DFT results

When AgMgBi (C2/m) is calculated with r2SCAN (remark: without LO-TO splitting), the highest-frequency Γ mode without LO–TO splitting is 235 cm-1.

When stannite Cu2HgGeS4 (I-42m) (-0.75% uniaxial strain along [110]) is calculated with MACE-MPA-0 (machine-learned potential), the lowest ω$_{opt}$(Γ) (< 0 if imaginary) is 41.15 cm-1.

We ran PET-OMAD-S (machine-learned potential) on CsGaH$_{2}$ (Cmcm) and found that its average volume per atom is 21.5 Å^3/atom.

We ran PBEsol on Y6BiO12 (R-3) (-2.4% uniaxial strain along [0001]) and found that its lowest ω$_{opt}$(Γ) (< 0 if imaginary) is 125.5 cm-1.

When Sn$_{2}$TiSe$_{4}$S$_{2}$ (C2/m) is calculated with HSE06+D3(BJ), the calculated energy gap is 0.52 eV.

When strontium metavanadate (SrV$_{2}$O$_{6}$) (C2/m) is calculated with MVS (remark: doubtful), the hole effective mass m$_{h}$* harmonically averaged over directions is 7.296 m₀.

When SrMgO$_{2}$ (P3$_{1}$21) is calculated with LDA (remark: doubtful: it includes the strain energy of another functional's geometry), the ΔH$_{f}$ is -2.97 eV atom⁻¹.

We ran r²SCAN+rVV10 on TiVMoSnS8 (P2/m) and found that its total magnetic moment per atom is 0.20 μB per atom.

We ran r2SCAN on RbCoSe$_{2}$ (I-4m2) (remark: doubtful) and found that its average Fermi velocity is 3.301 10⁵ m/s.

When Cd3S2Te (P3m1) is calculated with PBEsol+D3(BJ), the ΔH$_{f}$ is -0.50 eV atom⁻¹.

We ran SG4 on Hf$_{2}$AlSi$_{2}$ (Immm) and found that its calculated energy gap is 0.00 eV.

We ran OFR2 on ordered Mg$_{0.5}$Zn$_{0.5}$Te (Pmc2$_{1}$) ((100) plane strained biaxially by +2.4%, remaining dimensions unchanged) and found that its strain energy per atom is 10.52 meV/atom and its half-trace of the in-plane stress tensor (compression negative) is 2.319 GPa.

When NbGa (Cmcm) is calculated with vdW-DF3-opt2, the density of states N(E) averaged over approximately E$_{F}$ ± 0.2 eV is 0.272 states/eV per atom and the average Fermi velocity is 4.155 10⁵ m/s.

We ran HSE06 on Ti$_{4}$CuAgAl$_{6}$ (C2/m) and found that its bulk modulus K is 119 GPa.

When Ra$_{2}$SeF$_{2}$ (I4/mmm) is calculated with HSE06, the electron band mass is 0.26 m₀.

When Cs$_{4}$Ag$_{2}$PAs (Amm2) is calculated with PET-MAD-S 1.6 (machine-learned potential), the average volume per atom is 35.9 Å^3/atom.

When AgIrS$_{2}$ (R3m) is calculated with PET-OMat-S (machine-learned potential), the lowest ω$_{opt}$(Γ) (< 0 if imaginary) is -31.27 cm-1.

We ran OFR2 on 2H delafossite silver aluminate (+0.75% axial strain in the [1-100] direction) and found that its average volume per atom is 11.0 Å^3/atom. When unstrained AgAlO2 (P63/mmc) is measured, the volume is 11.09 Å³/atom (diffraction).

We ran PBEsol+SOC on WNbFe (Imma) and found that its total magnetic moment per atom is 0.40 μB per atom.

When AgGaS2 (Cc) is calculated with r2SCAN (remark: doubtful: two programs disagree under PBEsol), the c-axis length is 6.601 Å.

We ran PET-OMAD-S (machine-learned potential) on Ca$_{2}$MoO$_{5}$ (C2) and found that its lowest ω$_{opt}$(Γ) (< 0 if imaginary) is 156.0 cm-1.

When Zr$_{2}$MgIn (Cmmm) is calculated with revTPSS, the ΔH$_{f}$ is -0.20 eV atom⁻¹.

When Ti$_{3}$Au (P4/mmm) ((001) plane strained biaxially by +2%, remaining dimensions unchanged) is calculated with PBEsol, the density of states N(E) averaged over approximately E$_{F}$ ± 0.2 eV is 1.046 states/eV per atom, the average Fermi velocity is 2.044 10⁵ m/s, the strain energy per atom is 11.15 meV/atom and the half-trace of the in-plane stress tensor (compression negative) is 5.166 GPa.

We ran PBEsol on LaMo$_{5}$ (P4/mmm) and found that its density of states N(E) averaged over approximately E$_{F}$ ± 0.4 eV is 1.028 states/eV per atom and its maximum zone-centre vibrational frequency of the computational cell is 244.6 cm-1.